Simulation summary

Experimentally, Mg3As2 (Pn-3m) has a volume of 22.70 Å³/atom (diffraction).
Q: What does r2SCAN, at 300 K with vibrations give for β-trimagnesium diarsenide?
A: The r2SCAN volume at 300 K including vibrational effects is 21.56 Å3/atom.

As measured, NaBF4 (Cmcm) has a volume of 12.11 Å³/atom (diffraction).
Task: estimate the r2SCAN, at 300 K with vibrations result for orthorhombic sodium borofluoride.
Answer: r2SCAN volume at 300 K including vibrational effects 12.21 Å3/atom

Q: What does r2SCAN, at 300 K with vibrations give for lithium tantalum molybdenum oxide (LiTaMoO6) (P-42_1m, #113)?
A: The r2SCAN volume at 300 K including vibrational effects is 11.49 Å3/atom.

In experiments on Cs2ReCl6 (Fm-3m), the volume is 29.96 Å³/atom (diffraction).
Task: estimate the r2SCAN+rVV10, at 300 K with vibrations result for cesium hexachlororhenate(IV) (Cs2ReCl6) (Fm-3m, #225).
Answer: r2SCAN volume at 300 K including vibrational effects 30.32 Å3/atom